Simulation summary

According to PET-OMAD-S+D3(BJ) (machine-learned potential), trigonal Te in P3221 (+0.8% uniaxial strain along [11-20]) (remark: doubtful) has a volume of 29.7 Å³/atom. Experimentally, unstrained Te (P3121) has a volume of 33.94 Å³/atom (diffraction).
According to PBEsol, Ag4CuPdSn2 in Pm (+1.5% (001) biaxial strain) has a longest distance from Sn to its first shell of neighbours of 3.032 Å and a strain normal to the (001) plane of -1.597 %.